cubic Laves phase SrPt2: calculated and measured properties

Lattice constant a: calculated: PBEsol 7.754 Å; PBE 7.88 Å; r2SCAN 7.828 Å | experiment: 7.777 Å (powder); 7.742 Å (Cu2Mg type (C15), X-ray diffraction); 7.761 Å (MgCu2 type)
Band gap: calculated: LDA+SOC 0.00 eV; PBEsol 0.00 eV; vdW-DF2 0.00 eV; r2SCAN 0.00 eV; LDA 0.00 eV; PW91+SOC 0.00 eV; optPBE-vdW 0.00 eV; HSE12s 0.00 eV; r2SCAN+rVV10 0.00 eV; HSE06 0.00 eV; LDA (VWN) 0.00 eV; AM05 0.00 eV; LAK 0.00 eV; PBE 0.00 eV | experiment: 0 eV (C15, a metal, no gap)
Density: calculated: PBE 12.97 g/cm³; r2SCAN 13.27 g/cm³; PBEsol 13.6 g/cm³; r2SCAN+rVV10 13.46 g/cm³ | experiment: 13.65 g/cm³ (Cu2Mg type (C15))
Superconducting temperature: calculated: r2SCAN 1.2 K; r2SCAN, by Allen and Dynes formula 1.3 K; anisotropic Eliashberg theory in PBEsol 1 K; PBEsol with spin–orbit coupling, by Allen and Dynes formula 0.56 K; r2SCAN, by McMillan's formula 1.3 K; isotropic Eliashberg theory in PBEsol 0.9 K; PBEsol with spin–orbit coupling 0.5 K; PBEsol with spin–orbit coupling, by McMillan's formula 0.55 K | experiment: 0.7 K (C15)